First-principles data

Calculations on monoclinic CuRhTi (space group C2/c, No. 15) (+3% biaxial strain in the (010) plane) with DFT-r2SCAN yield a density of states within about 0.2 eV of the Fermi level of 0.488 states/eV per atom, an energy relative to the unstrained cell of 24.88 meV/atom and a mean in-plane stress, positive in tension of 9.095 GPa.
With PET-OMat-S (machine-learned potential), we obtain for trigonal AlZnPd<sub>4</sub>Zr<sub>2</sub> (space group P-3m1, No. 164) a lowest optical phonon at the zone centre (negative if imaginary) of 73.35 cm⁻¹.
With HISS, we obtain for trigonal IrLiS<sub>2</sub> (space group P-3m1, No. 164) an elastic Debye temperature of 348.0 K.
Calculations on SrPb3S4 (space group R-3m) (+1% uniaxial strain along [1-100], other dimensions held) with DFT-PBEsol yield a calculated band gap of 0.8 eV.
With SOGGA, we obtain for monoclinic Rb<sub>4</sub>HClBr<sub>2</sub> (space group P2/m, No. 10) (-3% uniaxial strain along [001]) a lowest optical phonon at the zone centre (negative if imaginary) of 32.78 cm⁻¹.
Calculations on monoclinic NbScS<sub>4</sub> (space group P2/c, No. 13) with SevenNet-l3i5 (machine-learned potential) yield a shear modulus (Hill average) of 22.79 GPa, a Young's modulus (Hill average) of 61.26 GPa, a Poisson's ratio (Hill average) of 0.344, a longitudinal speed of sound in a polycrystal of 5.282 km/s, a transverse speed of sound in a polycrystal of 2.577 km/s and an elastic Debye temperature of 310.2 K.
With DFT-r2SCAN, we obtain for monoclinic Pt<sub>2</sub>PdZrSc<sub>2</sub> (space group C2/c, No. 15) (-1% biaxial strain in the (001) plane) (remark: without LO-TO splitting) a highest zone-center phonon of 237 cm-1.
Calculations on orthorhombic ZnBa<sub>3</sub>O<sub>4</sub> (space group Cmmm, No. 65) with DFT-r2SCAN yield a hole mass (harmonic mean over directions) of 0.855 m_e and a highest zone-centre vibration of the computed cell of 462.8 cm⁻¹.
Calculations on hexagonal WSi<sub>2</sub> (space group P6<sub>2</sub>22, No. 180) (+0.8% uniaxial strain along [11-20]) with SCAN yield a volume of 13 Å³/atom. When unstrained WSi2 (I4/mmm) is measured, the volume is 13.48 Å³/atom (diffraction).
With DFT-PBEsol, we obtain for orthorhombic Mg<sub>3</sub>STe<sub>2</sub> (space group Imm2, No. 44) a highest zone-centre vibration of the computed cell of 324.9 cm⁻¹.
With DFT-r2SCAN, we obtain for tetragonal Al<sub>3</sub>InP<sub>2</sub>As<sub>2</sub> (space group P-4m2, No. 115) (+1% uniaxial strain along [110]) a lattice constant a of 4.025 Å, a lattice constant c of 11.33 Å, a density of 3.688 g/cm³, a mean distance to the nearest neighbour of 2.439 Å, a shortest distance from Al to its first shell of neighbours of 2.403 Å and a longest distance from Al to its first shell of neighbours of 2.445 Å.
Calculations on monoclinic InKSiGeO<sub>6</sub> (space group C2, No. 5) with DFT (LDA) yield an electron effective mass of 0.38 m_e.